Simulation summary

We ran GGA-PBEsol on Ba2AgAl [R3m] and found that its energy of formation is -0.19 eV per atom.
We ran PBEsol+DMFT on MnTiTa [Imma] and found that its calculated band gap is 0.00 eV.
When B2 RuV (at 16 gigapascals) is calculated with PBEsol+DMFT, the calculated band gap is 0.00 eV. Experimentally, RuV (CsCl type, Pm-3m) at ambient pressure has a band gap of 0 eV (a metal, no gap).
We ran SG4 on orthorhombic perovskite magnesium titanate and found that its elastic Debye temperature is 808.2 K. Experiment gives MgTiO3 (R-3) a Debye temperature of 687 K (from elastic constants, from the density and sound velocities measured by Liebermann).
We ran WC on Ni12AlAs3 [P4/mmm] and found that its density of states within about 0.4 eV of the Fermi level is 0.778 states/eV per atom.
When indium monoselenide [I4/mmm] is calculated with PET-OMat-S (machine-learned potential), the energy of formation is -0.46 eV per atom. Measurements on InSe (phase not stated) find a formation enthalpy of -28.2 kcal/mol (298 K, combustion calorimetry).
We ran r2SCAN+rVV10 on Cd2Pb4O4BrCl3 [P1] and found that its hole mass (harmonic mean over directions) is 1.281 m_e.
We ran r²SCAN on Ag2SnSSe2 [Cmc21] (remark: doubtful: the gap is so narrow that the bands may be inverted) and found that its hole mass (harmonic mean over directions) is 1.190 m_e.
When titanium dioxide [R3m] is calculated with r2SCAN+D3(BJ), the density is 3.922 g/cm³, the mean distance to the nearest neighbour is 1.997 Å, the lattice constant a is 2.867 Å, the lattice constant c is 14.25 Å and the mean distance from the Ti site to its 6 nearest neighbours is 1.997 Å. Experiment gives TiO2 (phase not stated) a density of 4.1 g/cm³.
When Al3CuPt3 [R3m] is calculated with EAM (force field) (remark: doubtful: it relaxed to a cell whose proportions differ from the given one's by over 8%), the volume is 15.1 Å³ per atom.
We ran GGA-PBEsol on Ni4Co5Ir [P3m1] (at 7.5 gigapascals) and found that its lattice constant a is 2.497 Å, its lattice constant c is 19.73 Å, its density is 11.25 g/cm³, its mean distance to the nearest neighbour is 2.413 Å, its shortest distance from Co to its first shell of neighbours is 2.391 Å and its longest distance from Co to its first shell of neighbours is 2.545 Å.
We ran WC on indium(I) selenide [C2/m] (+1.2% biaxial strain parallel to (100)) and found that its density of states within about 0.2 eV of the Fermi level is 0.155 states/eV per atom.
When ScVO3 [P63/mmc] is calculated with r²SCAN, the energy of formation is -3.02 eV per atom.
When Hg3Ni2Zr [P6/mmm] is calculated with PET-OMat-S (machine-learned potential), the shear modulus (Hill average) is 29.58 GPa, the Young's modulus (Hill average) is 81.50 GPa, the elastic constant C11 is 142.3 GPa, the elastic constant C12 is 111.3 GPa, the elastic constant C13 is 81.17 GPa and the elastic constant C33 is 168.6 GPa.
When In8As3Sb5 [C222] (-2.4% uniaxial strain parallel to [100]) is calculated with GGA-PBEsol (remark: doubtful), the energy relative to the unstrained cell is 3.047 meV/atom.
We ran PET-OMAD-S (machine-learned potential) on Re4V3 [R-3] (remark: without LO-TO splitting) and found that its top optical phonon is 297 cm⁻¹.
When C3H9In [P42/n] (at 3 gigapascals) is calculated with vdW-DF-cx (remark: doubtful), the hole mass (harmonic mean over directions) is 1.334 m_e.
We ran r²SCAN on Pb3Hg2ZnTe6 [Cm] and found that its density is 7.128 g/cm³, its mean distance to the nearest neighbour is 2.817 Å, its lattice constant a is 22.35 Å, its lattice constant b is 4.490 Å, its lattice constant c is 9.087 Å and its β of the conventional cell is 108.7 °.
We ran GGA-PBEsol on MnMgRb2F6 [Fm-3m] (collinear AFM, moments changing sign from one (111) plane to the next) and found that its net moment is 0.00 μB per atom.
When CuPd3Pt2 [P4/mmm] is calculated with GGA-PBEsol, the elastic constant C33 is 259.0 GPa, the elastic constant C44 is 93.60 GPa, the Poisson's ratio (Hill average) is 0.365, the longitudinal speed of sound in a polycrystal is 4.561 km/s, the transverse speed of sound in a polycrystal is 2.100 km/s and the elastic Debye temperature is 291.1 K.
When MnCuO2 [P-1] is calculated with GGA-PBEsol, the volume is 11.2 Å³ per atom. As measured, MnCuO2 (C2/m) has a volume of 11.38 Å³/atom (diffraction).
We ran rev-vdW-DF2 on V3Se2Te4 [P3m1] and found that its energy of formation is -0.40 eV per atom.
We ran HSE on CdHg3MgSe5 [Imm2] (at 4.5 GPa) and found that its calculated smallest direct gap is 0.947 eV and its median energy of the optical transitions is 5.245 eV.
When C3H20N4Te10 [Fmm2] is calculated with HSE06+D3, the calculated band gap is 1.12 eV.
We ran r²SCAN on BiNaCs2Br6 [Fm-3m] and found that its volume is 37.7 Å³ per atom.
We ran MS1 on Ga3NAs2 [P3m1] and found that its density of states within about 0.4 eV of the Fermi level is 0.080 states/eV per atom.
When C13H16Ru [P-1] (at 8 GPa) is calculated with rVV10, the volume is 6.7 Å³ per atom. Experiment gives C13H16Ru (P-1) at ambient pressure a volume of 8.54 Å³/atom (100 K, diffraction).
We ran PET-MAD-S 1.6 (machine-learned potential) on Pb5SnS5Se [Pm] (+1% uniaxial strain along [100]) and found that its volume is 27.3 Å³ per atom.
When InTa2Se2S2 [Cm] is calculated with r²SCAN, the volume is 23.4 Å³ per atom.
We ran MACE-MPA-0 (machine-learned potential) on Sn3Ag3Cu4 [P3m1] and found that its elastic constant C44 is 21.99 GPa and its Poisson's ratio (Hill average) is 0.447.
When LuWN3 [R3c] is calculated with PET-OMat-S (machine-learned potential) (remark: without LO-TO splitting), the top optical phonon is 932 cm⁻¹.
We ran PBEsol+SOC on Au2PtMn [P4/mmm] (remark: not the ground state) and found that its density of states within about 0.2 eV of the Fermi level is 0.255 states/eV per atom, its largest spin moment on one atom is 4.052 μB and its largest orbital moment on one atom, in size is 0.037 μB.